compound; space group; system; functional; remark; result; measured
ZrSnSe2S2; P-4; +2.4% biaxial strain in the (110) plane, other dimensions held; SevenNet-0 (machine-learned potential); -; "energy relative to the unstrained cell 2.626 meV/atom; mean in-plane stress, positive in tension 0.513 GPa"; -
NbMoCu3Al3; Pmm2; +1.2% uniaxial strain along [001]; PET-OMAD-S (machine-learned potential); -; volume 14 Å³/atom; -
B₆NAs₅; Pmm2, No. 25; -; GFN1-xTB (tight binding); -; hole mass (harmonic mean over directions) 0.231 m_e; -
trisilver arsenate (Ag₃AsO₄); R3c, No. 161; +1% [112̄0] uniaxial strain, lateral dimensions fixed; MACE-MPA-0 (machine-learned potential); -; "energy relative to the unstrained cell 0.313 meV/atom; uniaxial stress, positive in tension 0.639 GPa"; -
Al₈NAs₄Sb₃; R3m, No. 160; -; PET-OMat-S (machine-learned potential); -; lowest optical phonon at the zone centre (negative if imaginary) -116.4 cm⁻¹; -
Zr₂Hf₂PtSe₁₀; P3m1, No. 156; +0.75% [112̄0] uniaxial strain; rev-vdW-DF2; -; volume 24 Å³/atom; -
BaMnOsO6; P-31c; -; GGA-PBEsol; -; "density 6.246 g/cm³; mean distance to the nearest neighbour 1.973 Å; lattice constant a 5.137 Å; lattice constant c 11.13 Å"; -
Al₂V₃Mo₂; C2/m, No. 12; constrained to the Hf₂V₃Mo₂ lattice; r²SCAN; -; density of states within about 0.2 eV of the Fermi level 0.733 states/eV per atom; -
IrNi5; P-62m; +1.5% biaxial strain in the (0001) plane, other dimensions held; rMS-RPBEl; -; net magnetic moment 0.7 μB/atom; -
NbPt₂Ni; I4/mmm, No. 139; -; PET-OMat-S (machine-learned potential); -; "elastic constant C44 116.2 GPa; Poisson's ratio (Hill average) 0.321; longitudinal speed of sound in a polycrystal 4.860 km/s; transverse speed of sound in a polycrystal 2.494 km/s; elastic Debye temperature 338.4 K"; -
ZrTi₂N₃; I4/mmm, No. 139; -0.75% [110] uniaxial strain; HSE; -; density of states within about 0.2 eV of the Fermi level 0.284 states/eV per atom; -
Re₃Ge; Pm3̄n, No. 223; -; vdW-DF; without LO-TO splitting; highest zone-center phonon frequency 198 cm-1; -
L12 FePd₃; Pm3̄m, No. 221; at p = 5 GPa; WC; doubtful; mean Fermi velocity 3.037 10⁵ m/s; -
AlSBr; P2₁/m, No. 11; -; r2SCAN0; -; calculated band gap 5.3 eV; -
Mo₂As₂P; Cm, No. 8; -; MACE-MPA-0 (machine-learned potential); -; bulk modulus 150 GPa; -
Mg₂La₃YO₈; Amm2, No. 38; -; r²SCAN; -; formation energy -3.5 eV/atom; -
HfTiZr₄Ga₄; P4/m, No. 83; -; HSE; -; volume 19 Å³/atom; -
Hf₄NiP; P4/mcc, No. 124; -; BEEF-vdW; -; calculated band gap 0.0 eV; -
Ca2TaO3; Immm; -; mBEEF; -; density of states within about 0.2 eV of the Fermi level 0.418 states/eV per atom; -
USb2; P4/nmm; +1.5% uniaxial strain along [100]; GGA-PBEsol; -; net magnetic moment 0.0 μB/atom; -
SnHg₃S₄; P4̄3m, No. 215; under biaxial strain of +2% in the (001) plane; HSE; -; "calculated smallest direct gap 1.623 eV; energy relative to the unstrained cell 2.471 meV/atom; mean in-plane stress, positive in tension 0.709 GPa"; -
rutile MoO2; P42/mnm; -1.5% biaxial strain in the (110) plane; r²SCAN; -; "density of states within about 0.2 eV of the Fermi level 0.211 states/eV per atom; spin polarisation near the Fermi level 99.99 %; largest spin moment on one atom 1.386 μB; energy relative to the unstrained cell 10.57 meV/atom; mean in-plane stress, positive in tension -10.19 GPa"; -
corrosive sublimate (HgCl₂); Pnma, No. 62; under biaxial strain of +3% in the (100) plane; RS-DDH; -; calculated smallest direct gap 5.593 eV; unstrained HgCl2 (Pnma): band gap = 4.4 eV
CsCrTeO6; P312; at 5 GPa; mTASK; -; largest spin moment on one atom 1.457 μB; -
CsTmO₂; R3̄m, No. 166; constrained to the RbTmO₂ lattice; HSE; -; net magnetic moment 0.5 μB/atom; -
SrPdNi₄; P6̄m2, No. 187; -; r²SCAN; -; volume 15 Å³/atom; -
elemental nitrogen (N); C222₁, No. 20; at p = 1.5 GPa; M06-SX; -; "calculated smallest direct gap 10.22 eV; median energy of the optical transitions 14.58 eV"; N2 (Pa-3): optical gap = 8.5 eV (film, 6 K, VUV absorption)
SrWF₆; Fm3̄m, No. 225; initially in the Fm-3m phase; LDA; -; volume 20 Å³/atom; -
Hf₃PdCoAuAl₃; P6̄, No. 174; -; BEEF-vdW; -; formation energy -0.6 eV/atom; -
gamma′-trinickel aluminide; -; -; HSE; -; bulk modulus 182 GPa; bulk modulus = 179 GPa (from single-crystal elastic moduli)
Ir₄Mn; R3̄m, No. 166; -; r²SCAN; not the ground state; "density 19.24 g/cm³; mean distance to the nearest neighbour 2.668 Å; lattice constant a 2.740 Å; lattice constant c 32.80 Å; mean distance from the Mn site to its 12 nearest neighbours 2.691 Å"; -
L21 TiCo₂Al; -; -; rVV10; -; net magnetic moment 0.2 μB/atom; saturation moment per atom = 0.177 μB (L2_1)